[PBEsol] tetragonal Mg₆RhAg (I4/mmm) (remark: without LO-TO splitting): top zone-centre optical mode = 267 cm⁻¹
[PET-OMat-S (machine-learned potential)] orthorhombic GeO₂ (Pnma): mean atomic volume = 13.1 Å^3/atom [measured: GeO2 (P42/mnm): volume 9.21 Å³/atom (diffraction)]
[HSE06] rhombohedral Ca₂Ni₃Au (R3̄m): single-crystal elastic constant C33 = 155.3 GPa, single-crystal elastic constant C44 = 37.22 GPa, Hill-averaged Poisson ratio = 0.310, vL (polycrystal) = 4.428 km/s, transverse sound velocity vt of the polycrystalline aggregate = 2.322 km/s, θD from the mean sound velocity = 302.2 K
[HSE06] TaGe2 (P4/nmm) (remark: doubtful: it includes the strain energy of another functional's geometry): formation energy = -0.19 eV/atom
[SevenNet-l3i5 (machine-learned potential)] Sr2OBrI (C2/m): formation energy = -2.35 eV/atom
[PBEsol] rhombohedral Sn₂SiGe₂ (R3m), under 8 GPa pressure: min. optical phonon freq. at Γ (imag. as negative) = 14.01 cm⁻¹
[r2SCAN] Cd3Zn2S4Te (R3m): effective mass of electrons = 0.15 mₑ
[PET-OMAD-S+D3(BJ) (machine-learned potential)] triclinic Sb₄Te₄Se₃S (P1): Hill shear modulus = 16.87 GPa, Hill-averaged Young's modulus = 44.80 GPa, max. Γ phonon freq. (computed cell) = 276.1 cm⁻¹, Hill-averaged Poisson ratio = 0.328, vL (polycrystal) = 3.136 km/s, transverse sound velocity vt of the polycrystalline aggregate = 1.587 km/s
[HISS] monoclinic PtSBr₂ (P2₁/m): calculated direct gap Eg,dir = 2.609 eV
[HSE06] tetragonal Rh₄Ni (I4/m): mean atomic volume = 12.9 Å^3/atom
[r2SCAN] tetragonal CoAgNi₄Ga₂ (I4/mmm): mean atomic volume = 12.1 Å^3/atom
[vdW-DF3-opt1] rhombohedral In₃N₂ (R3̄m): formation energy = 0.14 eV/atom
[PBEsol] monoclinic Na₃La₂AcTe₆ (C2/m): ⟨ε∞⟩ = 7.230, static refractive index n(0) averaged over directions = 2.689
[PBEsol] trigonal KLiBeTe₂ (P3m1): hole effective mass (harmonic mean over directions) = 0.454 mₑ, Hill shear modulus = 15.38 GPa, Hill-averaged Young's modulus = 39.09 GPa, single-crystal elastic constant C11 = 50.73 GPa, single-crystal elastic constant C12 = 22.83 GPa
[HSE06] L12 Ni₃Co, +0.8% (001) biaxial strain: calculated VBM–CBM gap = 0.00 eV
[PBEsol+DMFT] cubic CdRh₂O₄ (Fd3̄m): largest local d moment surviving at long times in the paramagnet = 0.000 Bohr magnetons, max. d-shell μ_inst = 0.986 Bohr magnetons